Ca2Pt3NiSi4 [P-4m2], neutral Pt vacancy (4-fold site), 30-atom cell by HSE12s → electronic DOS in a window of about ±0.4 eV centered on the Fermi energy 0.367 states/eV per atom
zinc-blende CuI(110) slab, 6.3 Å thick layer by HSE06 → theoretical minimum direct band gap 2.830 eV [measured: bulk CuI (F-43m): band gap 2.95 eV]
monoclinic AgCl₇Rb₂(010) slab [C2/m], 13.7 Å thick layer by r2SCAN+D3(BJ)-ATM → E_surf 0.2 J m-2
tetragonal CoIr [I4₁/amd], neutral cobalt-site vacancy, 36-atom supercell by BEEF-vdW → electronic DOS in a window of about ±0.4 eV centered on the Fermi energy 1.283 states/eV per atom, spin polarisation in the vicinity of the Fermi level -16.72 %, largest local magnetic moment (spin contribution) 1.049 μ_B
orthorhombic Mo₁₂PtSi₃ [Pmmm], neutral interstitial carbon, 32-atom supercell by HSE06 → electronic DOS in a window of about ±0.4 eV centered on the Fermi energy 0.394 states/eV per atom
monoclinic ordered TiTe₁.₅Se₁.₅ [Pm] by rev-vdW-DF2 → electronic DOS in a window of about ±0.4 eV centered on the Fermi energy 0.331 states/eV per atom, TiSe₃–TiTe₃ mixing energy (P21/m endmembers as reference) 1.921 meV/atom
tetragonal TeZr [P4/nmm], two-dimensional structure, 3L by r2SCAN+rVV10 → theoretical Eg 0.0 eV
tetragonal CrK₃O₈ [I-42m], barium incorporated on the potassium sublattice (12-fold site), substitution level 1/6 by WC (remark: doubtful: it includes the strain energy of another functional's geometry) → substitution energy -1.3 eV
orthorhombic Hf₂NZr(110) slab [Pnna], 9.4 Å thick layer by HSE06 → vacuum work function 3.2 eV
tetragonal Ga₂Hf₂W(100) slab [P4/mbm], 10.3 Å thick layer by SevenNet-l3i5 (machine-learned potential) → E_surf 1.7 J m-2
1T-PtS₂ [P-3m1], lithium incorporated on the platinum sublattice, substitution level 1/9 by rVV10 (remark: doubtful) → total spin magnetic moment of the cell 0.480 μ_B, largest local magnetic moment (spin contribution) 0.051 μ_B
Mg2Pd3Zn4 [C2/m], (100) surface, 8.3 Å film by PBEsol → vacuum work function 3.9 eV
MgCu2-type HfMo₂, neutral molybdenum-site vacancy, supercell of 24 atoms, under hafnium-rich conditions by r2SCAN → formation enthalpy 3.3 eV
Ba6HfO8 [Fm-3m] by HSE06 → mean atomic volume 21 A^3/atom
BaPdAgZn [R3m], (11-20) surface, 11.2 Å film by r2SCAN+D3(BJ)-ATM → electronic DOS in a window of about ±0.2 eV centered on the Fermi energy 0.428 states/eV per atom
WMoRu5Co [Amm2], neutral Ru vacancy (site 1 of 3), 32-atom cell, from the pure elements by HSE06 (remark: doubtful: it includes the strain energy of another functional's geometry) → formation enthalpy 3.4 eV
tetragonal Au₂Mg₂Y [I4/mmm], copper incorporated on the gold sublattice, substitution level 1/10 by HSE06 → electronic DOS in a window of about ±0.4 eV centered on the Fermi energy 0.453 states/eV per atom
tetragonal InNi₂Np₂(100) slab [P4/mbm], 7.0 Å thick layer by PBEsol (remark: not the ground state) → average nearest-neighbor distance 2.577 Å, film thickness measured between the outermost atomic centers 5.487 Å, smallest interatomic separation 2.485 Å
orthorhombic Ir₂Ti(010) slab [Cmmm], 11.8 Å thick layer by r2SCAN → electronic DOS in a window of about ±0.2 eV centered on the Fermi energy 0.726 states/eV per atom
tetragonal Al₃Cu₃NbTa [P4mm], gold incorporated on the copper sublattice (next to 2 Al, 6 Cu, 2 Nb and 2 Ta), substitution level 1/12 by PET-OMat-S (machine-learned potential) → substitution energy -0.2 eV
tetragonal Ag₃Ba₂GaSn₄ [P-4m2], cadmium incorporated on the silver sublattice (4-fold site), substitution level 1/12 by PBEsol → substitution energy -0.1 eV
monoclinic Br₂ClInSr(010) slab [P2₁/m], 11.8 Å thick layer by PET-OMAD-S (machine-learned potential) → E_surf 0.2 J m-2
hexagonal AlBa₃N₃ [P6₃/m], neutral barium-site vacancy, 42-atom supercell by PBEsol (remark: doubtful: the moment doesn't fit the electron count, so bands are partly filled on this k-mesh) → total spin magnetic moment of the cell 1.216 μ_B, largest local magnetic moment (spin contribution) 0.225 μ_B
FeNi2 [P-3m1] by OFR2 → electronic DOS in a window of about ±0.4 eV centered on the Fermi energy 0.985 states/eV per atom, spin polarisation in the vicinity of the Fermi level -55.91 %, largest local magnetic moment (spin contribution) 2.618 μ_B
orthorhombic CsSe₃V(110) slab [C222₁], 12.9 Å thick layer by r2SCAN → E_surf 0.1 J m-2
Heusler ScPd2Al [Fm-3m], (110) surface, 4.5 Å film by PBEsol → electronic DOS in a window of about ±0.2 eV centered on the Fermi energy 0.608 states/eV per atom
tetragonal B₂Fe₂Pd [P4/mbm] by PBEsol → electronic DOS in a window of about ±0.4 eV centered on the Fermi energy 0.725 states/eV per atom, spin polarisation in the vicinity of the Fermi level -27.47 %, modulus of rigidity (Hill average) 93.09 GPa, Hill Young's modulus EH 247.7 GPa, C11 365.7 GPa, C12 206.3 GPa
monoclinic HOSeY(100) slab [P2₁/m], 5.1 Å thick layer by HSE06 → theoretical minimum direct band gap 3.719 eV
tetragonal Mn₂VZn(110) slab [P4/mmm], 6.2 Å thick layer by EV93 (remark: doubtful) → electronic DOS in a window of about ±0.2 eV centered on the Fermi energy 0.738 states/eV per atom, spin polarisation in the vicinity of the Fermi level -38.28 %, largest local magnetic moment (spin contribution) 2.981 μ_B
monoclinic Au₂Cu₈Ge [C2/m] by HSE06 (remark: doubtful: it includes the strain energy of another functional's geometry) → formation energy from the elements 0.0 eV per atom
orthorhombic CuS₄SbSn [Imma] by MGGAC → electronic DOS in a window of about ±0.4 eV centered on the Fermi energy 0.182 states/eV per atom
tetragonal CoNi₂Pd(110) slab [P4/mmm], 9.1 Å thick layer by HSE06 → theoretical Eg 0.0 eV